With PBE+D3(BJ), we obtain for WMoS2Se2 (Pm) a volume of 18.5 Å³/atom. Calculations on Na2CuInP2 (P-4m2) with DFT (PBE) yield a volume of 20.3 Å³/atom. With SevenNet-l3i5+D3(BJ) (machine-learned potential), we obtain for NaLiO (F-43m) a volume of 11.1 Å³/atom. With PET-MAD-S 1.6 (machine-learned potential), we obtain for ordered LaMg0.75Zn0.25 (Im-3m) a volume of 30.3 Å³/atom. Calculations on Se2SiO6 (P21/c) with DFT (PBEsol) yield a volume of 12.7 Å³/atom. Calculations on wurtzite GaP (P63mc) with DFT (LDA) yield a volume of 19.7 Å³/atom. Measurements on GaP (F-43m) find a volume of 20.24 Å³/atom (diffraction). Calculations on ordered In0.5Ga0.5P (P3m1) with DFT (PBEsol) yield a volume of 22.7 Å³/atom. With DFT (PBEsol), we obtain for In2As3Sc3N8 (Pm) a volume of 14.8 Å³/atom.